DFT results

AlAs2B4Sb3 (Imm2) | PET-MAD-S 1.6 (machine-learned potential) (remark: without LO-TO splitting) | highest-frequency Γ mode without LO–TO splitting: 634 cm^-1
wurtzite InSb (P63mc), +1.5% uniaxial strain along [0001] | PBEsol | mean atomic volume: 35 Å^3/atom [lab value: unstrained InSb (F-43m): volume 33.98 Å³/atom (diffraction)]
GaZnZr (F-43m) | PBEsol (remark: without LO-TO splitting) | highest-frequency Γ mode without LO–TO splitting: 242 cm^-1
titanium(II) oxide (TiO) (P-62m), +4.5% biaxial strain in the (0001) plane | LDA | electronic DOS in a window of about ±0.2 eV centered on the Fermi energy: 0.166 states/eV per atom
BeCu2Cl4 (I-42m) | r2SCAN+D4 | average high-frequency dielectric constant: 3.478 | polarization-averaged long-wavelength refractive index: 1.865 | double refraction (ne − no): -0.015
GeMnSr (P4/nmm), +2% uniaxial strain along [001] | WC | electronic DOS in a window of about ±0.2 eV centered on the Fermi energy: 0.672 states/eV per atom | spin polarization around the Fermi energy: -28.56 % | largest atomic spin magnetic moment: 2.219 μB [lab value: unstrained GeMnSr (P4/nmm): ordered moment 3.29 μB (for Mn, at a low temperature, by neutron diffraction)]
AsCa2H (P-3m1) | B3PW91 | mean atomic volume: 26 Å^3/atom
PdPtSTe3 (Cm) | revTPSS | electronic DOS in a window of about ±0.4 eV centered on the Fermi energy: 0.443 states/eV per atom
Al2CaO6Ti (R3) | G0W0+BSE | lowest direct exciton binding energy: 1.162 eV | lowest bright exciton energy: 4.814 eV | BSE refractive index at 589 nm: 2.026
AlCuRu (P4/nmm) | r2SCAN | lowest ω_opt(Γ) (< 0 if imaginary): 127.8 cm^-1
ordered CuIn0.5Ga0.5O2 (C2/m) | r2SCAN+rVV10 | electron effective mass: 0.48 m_0
CdInSr (C2/m) | HISS | mean atomic volume: 30 Å^3/atom
GaTi3Zn2 (P-3m1) | AM05 (remark: doubtful: it includes the strain energy of another functional's geometry) | enthalpy of formation: -0.3 eV atom⁻¹
AuS3SrY (Cmcm) | LDA (remark: doubtful: it includes the strain energy of another functional's geometry) | enthalpy of formation: -1.7 eV atom⁻¹
ordered Cs1.5K0.5AuAs0.5P0.5 (Pm) | DD-r2SCANH | calculated bandgap: 1.8 eV
Ag5CdSr (I-4m2), on the lattice of SrAg5In | r2SCAN | average nearest-neighbor distance ⟨dNN⟩: 2.848 Å | average Cd-site bond length (10 nearest neighbors): 2.940 Å